First-principles data

- Ba$_3$Be$_2$Si$_2$O$_9$ (space group No. 5): r2SCAN mass density 4.51 g cm⁻³, formation energy with respect to competing phases 85 meV per atom, cohesive energy 6.12 eV per atom
- (110)-oriented TaVSi surface (space group No. 129): r2SCAN specific surface energy 2.49 J m⁻²
- Li2MoCl4 (space group P4/mcc): r2SCAN+U+rVV10 net magnetization 0.00 μB per atom
- BaPbFeO$_3$Br (space group No. 129): a learned potential, which relaxed it where DFT didn't V (MLIP-relaxed) 17.29 A^3/atom, formation energy after relaxation with a machine-learned potential only -1.915 eV per atom, energy above hull after MLIP-only relaxation 68 meV per atom
- CdInAsS (space group No. 156): r2SCAN mass density 5.13 g cm⁻³, formation energy with respect to competing phases 21 meV per atom
- NbTc$_2$Si (space group No. 225): r2SCAN volume per atom 14.4 A^3/atom
- Rb2NaGaAs2 (space group Ibam): rev-vdW-DF2 volume per atom 29.1 A^3/atom
- NaAgO$_2$ (space group No. 12): HSE06 calculated band gap E$_g$ 2.24 eV
- Lu$_5$IrPb$_4$ (space group No. 124): r2SCAN enthalpy of formation -0.54 eV per atom
- Co$_2$Rh$_4$GaGe (space group No. 166): PBE net magnetization 0.68 μB per atom
- MgTi$_2$V$_2$N$_5$ (space group No. 6): r2SCAN mass density 5.36 g cm⁻³, formation energy with respect to competing phases 44 meV per atom, cohesive energy 5.95 eV per atom, density of states at the Fermi energy 0.23 per eV per atom
- FeAsSe (space group No. 14): HSE06 calculated smallest valence-to-conduction band separation at the same k-point 1.30 eV [observed: band gap = 0.6 eV (Arrhenius slope of resistivity)]
- Ac$_4$Te$_5$S (space group No. 26): r2SCAN+rVV10 net magnetization 0.00 μB per atom
- BaHgPb (space group P-6m2): r2SCAN volume per atom 33.8 A^3/atom
- LuMgPb (space group No. 139): r2SCAN modulus of rigidity 37.7 GPa, Young's modulus 94 GPa
- Ag$_2$BiTaO$_6$ (space group No. 148): r2SCAN enthalpy of formation -1.41 eV per atom